Calculated properties

- Dy4GaSbS9 [Aea2, No. 41], on the r2SCAN structure: G0W0@r²SCAN (remark: 4f levels left out) computed electronic band gap 3.5 eV [experiment: band gap 2.58 eV (orthorhombic)]
- NaCl-type BaTe: RPBE cell volume per atom 46 Å³ per atom [experiment: volume 42.62 Å³/atom (diffraction)]
- europium boride EuB6 [Pm-3m, No. 221]: B3LYP stiffness matrix element C33 427 GPa, stiffness matrix element C44 75.3 GPa, stiffness matrix element C66 75.3 GPa [experiment: C44 60 GPa (single crystal, 200 K, ultrasonic)]
- scheelite-type BaMoO4 [I4_1/a, No. 88]: B3LYP high-frequency dielectric constant 3.16
- scheelite-type ZrGeO4: rev-vdW-DF2 formation energy from the elements -2.7 eV atom⁻¹
- theta-Fe4Al13: r²SCAN+rVV10 longitudinal sound velocity 7.83 km/s, shear sound velocity 4.67 km/s, Debye characteristic temperature 636 K
- MnPd intermetallic [Pm-3m, No. 221]: LDA cell volume per atom 13 Å³ per atom [experiment: volume 15.63 Å³/atom (diffraction)]
- CaMg2Bi2 intermetallic [P-3m1, No. 164]: HSE06+D3 computed smallest direct gap 1.36 eV